First-principles data

Task: estimate the PET-OMat-S (machine-learned potential) result for SrRh2Ga2 in I4/mmm.
Answer: G_H 39.41 GPa, Hill-averaged Young's modulus 99.02 GPa, C11 132.7 GPa, C12 47.41 GPa, C13 41.71 GPa and C33 92.74 GPa

Task: estimate the hybrid DFT (HSE06) result for a neutral Ge vacancy (site 6 of 8) in Ti2PtPdGe2 in Pm (48-atom cell, from the pure elements) (remark: doubtful: it includes the strain energy of another functional's geometry).
Answer: ΔE_f 4.35 eV

Task: estimate the optB88-vdW result for Y₂Cu₂Ga(110) in Cmmm (slab thickness = 11.6 Å) (remark: doubtful: it includes the strain energy of another functional's geometry).
Answer: surface energy σ 1.60 J m-2

Experiment gives undoped TeO3 (VF3-type rhombohedral (phase I, beta-TeO3), R-3c) a band gap of 3.25 eV (powder).
Q: What does mBJ give for the Ir_{Te} defect in TeO₃ (tellurium trioxide) in R3̄c (sublattice concentration 1/8)?
A: The calculated largest energy gap near the Fermi level is 1.416 eV and the calculated E_gap (HOMO-LUMO) is 1.416 eV.

Task: estimate the optB86b-vdW result for Cs₂NaMnH₆ in P3̄m1 (remark: doubtful: it includes the strain energy of another functional's geometry).
Answer: formation energy per atom -0.17 eV atom⁻¹

Q: What does revTPSS give for Ag₄Al₅ in C2/m?
A: The DOS near E_F (about ±0.4 eV) is 0.335 states/eV per atom.

Task: estimate the v2-sregTM result for NbIr₂(001) in I4₁/amd (slab thickness = 6.0 Å).
Answer: DOS near E_F (about ±0.2 eV) 1.075 states/eV per atom

Q: What does PET-MAD-S 1.6 (machine-learned potential) give for Ca₂Pd₆Sn in P3̄m1?
A: The atomic volume is 19.0 Å³ per atom.

Task: estimate the hybrid DFT (HSE06) result for a neutral Te-on-Ta antisite in K3TaSeTe3 in R3m (32-atom cell) (remark: doubtful).
Answer: calculated E_gap (HOMO-LUMO) 0.577 eV

Q: What does DFT (r2SCAN) give for Ti₆CrIr₅ in Cmmm?
A: The DOS near E_F (about ±0.4 eV) is 0.760 states/eV per atom.

Task: estimate the DFT (PBEsol) result for CaMgCu₂P₂ in P3̄m1.
Answer: formation energy per atom -0.68 eV atom⁻¹

Task: estimate the PBEsol+DMFT result for Co₂Pt₂Cu₃ in C2/m.
Answer: largest long-lived d-shell local moment in the paramagnetic state 1.536 Bohr magnetons, largest instantaneous d-shell moment m_inst 1.841 Bohr magnetons and quasiparticle mass renormalization 6.477

Q: What does SCAN+rVV10 give for the Hf_{Nb} defect (8-fold site) in Nb₆Fe₇ in R3̄m (4.17% Hf substitution)?
A: The DOS near E_F (about ±0.4 eV) is 0.907 states/eV per atom, the spin polarisation near the Fermi level is -7.71 %, the total spin magnetic moment of the cell is 39.92 Bohr magnetons and the largest atomic spin magnetic moment is 2.005 Bohr magnetons.

Task: estimate the DFT (LDA) result for the Br_{O} defect in Mg₂GeO₄ (magnesium orthogermanate) in Fd3̄m (sublattice concentration 1/32).
Answer: total spin magnetic moment of the cell 0.925 Bohr magnetons and largest atomic spin magnetic moment 0.232 Bohr magnetons

Q: What does hybrid DFT (HSE06) give for the V_{Sb}⁰ defect in Au₅AgSb in P4/mmm (28-atom supercell)?
A: The DOS near E_F (about ±0.4 eV) is 0.311 states/eV per atom.

Q: What does DSH give for Cs₂AcYS₄ in P2/m?
A: The calculated largest energy gap near the Fermi level is 4.125 eV and the calculated E_gap (HOMO-LUMO) is 4.125 eV.

Task: estimate the PET-OMAD-S (machine-learned potential) result for the Br_{S} defect (next to 1 Ge) in Ag₂GeS₃ in Cmc2₁ (sublattice concentration 1/24).
Answer: energy of substitution 0.15 eV

Task: estimate the HSEsol result for the Sb_{Te} defect (site 4 of 5) in HfSeTe in Cm (sublattice concentration 1/10).
Answer: DOS near E_F (about ±0.4 eV) 0.129 states/eV per atom

Task: estimate the HSE12 result for MgLa2SnO6 in R-3.
Answer: calculated band gap E_g 6.55 eV

Q: What does DFT (LDA) give for the V_{Ga}⁰ defect (next to 3 P and 1 Sb) in Ga₈P₆AsSb in Amm2 (supercell size: 32 atoms, reference: pure elements) (remark: doubtful: it includes the strain energy of another functional's geometry)?
A: The ΔE_f is 2.99 eV.

Task: estimate the DFT (PBEsol) result for Hf₂CSb in R3̄m.
Answer: lowest zone-center optical phonon frequency (negative if imaginary) 89.15 1/cm

Task: estimate the DFT (PBEsol) result for Ti₄Co₃Pd in R3̄m.
Answer: speed of sound (shear waves, polycrystal) 1.911 km/s and θ_D from elastic constants 272.3 K

Task: estimate the DFT (PBEsol) result for the Si_{As} defect in chalcopyrite zinc tin arsenide (sublattice concentration 1/16).
Answer: calculated E_gap (HOMO-LUMO) 0.000 eV

Q: What does DFT (r2SCAN) give for Cd2SnPbP4 in I-4?
A: The formation energy per atom is -0.08 eV atom⁻¹.